Calculated properties

HSE12s predicts that Ge3Si5 in R3m, #160 (uniaxial strain ε = -1.6% along [0001]) has a volume of 20.8 Å³ per atom.
PET-MAD-S 1.6 (machine-learned potential) predicts that VMgGe in P4/nmm, #129 (pressurized to 2 GPa) has a volume of 16.5 Å³ per atom.
Experimentally, Ti2N (I41/amd) has a volume of 12.58 Å³/atom (diffraction). HSE12s predicts that dititanium nitride (Ti2N) in P-3m1, #164 has a volume of 12.1 Å³ per atom.
r²SCAN-L predicts that In2AlGaPAs3 in Pmm2, #25 has a volume of 25.0 Å³ per atom.
r2SCAN predicts that AlGa2CdBa in I-4m2, #119 has a volume of 23.7 Å³ per atom.
r2SCAN gives Ti2W2Ta in I4/mmm, #139 a volume of 16.7 Å³ per atom.
HSE06 gives Ga2Mg2Ca in I4/mmm, #139 a volume of 23.0 Å³ per atom.
PET-OMat-S (machine-learned potential) gives BiLi2NaBr6 in R3, #146 a volume of 29.1 Å³ per atom.
r2SCAN gives CuLaSeTe in R-3m, #166 a volume of 27.5 Å³ per atom.
HSE06 gives Bi2Lu3La3O6 in Cm, #8 a volume of 20.0 Å³ per atom.
In experiments on unstrained GeO2 (P42/mnm), the volume is 9.21 Å³/atom (diffraction). rigid-ion Morse (force field) predicts that alpha-PbO2-type germanium dioxide in Pbcn, #60 (biaxial ε_∥ = +1.5%, (001) plane) has a volume of 9.5 Å³ per atom.
BEEF-vdW predicts that ScInSb2Se6 in R3m has a volume of 28.7 Å³ per atom.
MACE-MPA-0+D3(BJ) (machine-learned potential) gives SnHfS4 in P3m1, #156 (biaxial ε_∥ = +0.75%, (0001) plane) a volume of 22.1 Å³ per atom.
PET-OMAD-S (machine-learned potential) predicts that ZnHg2Be3S6 in P3m1, #156 has a volume of 18.3 Å³ per atom.
MACE-MPA-0 (machine-learned potential) predicts that Zn3MgO4 in P-43m, #215 (uniaxial strain ε = -4.5% along [001]) has a volume of 12.2 Å³ per atom.
HSE06 gives Sn2GeSi2 in R-3m, #166 (biaxial ε_∥ = -1.6%, (0001) plane) a volume of 25.5 Å³ per atom.
LC-ωPBE gives Ba4P2IBr in P2/m, #10 a volume of 38.9 Å³ per atom.
PBEsol predicts that Al4P3As in R-3m, #166 has a volume of 16.5 Å³ per atom.
r2SCAN predicts that Al2Sr2O5 in C2/m, #12 has a volume of 12.7 Å³ per atom.
r2SCAN predicts that Cd6Te5Se in Cm, #8 has a volume of 34.1 Å³ per atom.
rev-vdW-DF2 predicts that In2TeSe in R3m, #160 has a volume of 33.0 Å³ per atom.
optB88-vdW predicts that Hf3TiC2N2 in Pmm2 has a volume of 11.7 Å³ per atom.
As measured, Mg3NF3 (Pm-3m) has a volume of 10.71 Å³/atom (diffraction). optPBE-vdW gives Mg3NF3 in Pm-3m, #221 a volume of 10.9 Å³ per atom.
r2SCAN gives AlInBAs3 in Pmn21, #31 a volume of 21.1 Å³ per atom.
Experimentally, unstrained GaSe (P63/mmc) has a volume of 24.24 Å³/atom (diffraction). r²SCAN+D3(BJ) gives γ′-gallium selenide in R-3m, #166 (biaxial ε_∥ = -3%, (0001) plane) a volume of 23.5 Å³ per atom.
PBEsol gives CrCs2F5 in P4/mmm, #123 a volume of 21.0 Å³ per atom.
r2SCAN gives Al2FeY in Cmcm, #63 a volume of 18.4 Å³ per atom.
r2SCAN gives AlMg2NaS4 in I-42m, #121 (biaxial ε_∥ = +2.4%, (100) plane) a volume of 23.2 Å³ per atom.
vdW-DF3-opt1 predicts that GaIr2Sc3 in P4/mmm, #123 has a volume of 16.9 Å³ per atom.
r2SCAN gives Hf2N2Se in C2/m a volume of 15.0 Å³ per atom.
LDA gives Zn2MgAsClI2 in Pm, #6 a volume of 28.1 Å³ per atom.
PET-MAD-S 1.6 (machine-learned potential) predicts that In3Na2BrCl4 in C2/m, #12 has a volume of 28.4 Å³ per atom.